Calculated properties

* Cl4ITl [No. 2]: r²SCAN calculated smallest direct band-gap energy Eg,dir 1.53 eV
* Cu2Eu3NP2 [No. 166]: r²SCAN net magnetic moment μ 2.54 Bohr magnetons per atom
* Li2S3Si [No. 9]: PBEsol formation energy -1.07 eV per atom
* CsCl-type LaIn [Pm-3m], (211) surface: r²SCAN work function Φ 2.99 eV
* Cl2ORe [No. 12]: r2SCAN+rVV10 net magnetic moment μ 0.00 Bohr magnetons per atom
* Mn3O8 [No. 147]: r2SCAN+U crystal density 3.34 g/cm3, energy relative to competing phases 371 meV/atom, electronic density of states at the Fermi level N(EF) 0.15 per eV per atom
* Tl2CdSnSe4 [Cmcm]: HSE06 calculated bandgap 1.13 eV [experiment: Tl2CdSnSe4 (I-42m): band gap = 1.32 eV (300 K, optical absorption)]
* LiBO2 [P21/c]: r²SCAN mean atomic volume 9.3 Å³ per atom [experiment: volume = 9.26 Å³/atom (diffraction)]
* FeGeK2Te4 [No. 121]: r²SCAN mean atomic volume 32.8 Å³ per atom
* Y2UN3 [Immm]: r²SCAN largest atomic magnetic moment 1.52 μ_B, μ0M 0.00 T, magnitude of the spin polarisation of the Fermi-level density of states 0.0 %, energy by which FM order is favored over the best competing order -44 meV per magnetic atom
* CoCs3FeO5 [No. 160]: r2SCAN+rVV10 formation energy -1.59 eV per atom
* Zn2(PO4)(OH) [P-1]: r2SCAN+rVV10 net magnetic moment μ 0.00 Bohr magnetons per atom
* potassium scandium diphosphate (KScP2O7) [No. 149]: r²SCAN (remark: without LO-TO splitting) highest optical phonon frequency at Γ 1099 1/cm
* Li2MgS2 [No. 137]: HSE06 calculated bandgap 4.39 eV
* Cs2H6O6Sn [No. 148]: r2SCAN+rVV10 net magnetic moment μ 0.00 Bohr magnetons per atom
* MnCuSn [P4/nmm]: r²SCAN crystal density 7.50 g/cm3, crystal binding energy relative to isolated atoms 3.49 eV per atom, electronic density of states at the Fermi level N(EF) 0.295 per eV per atom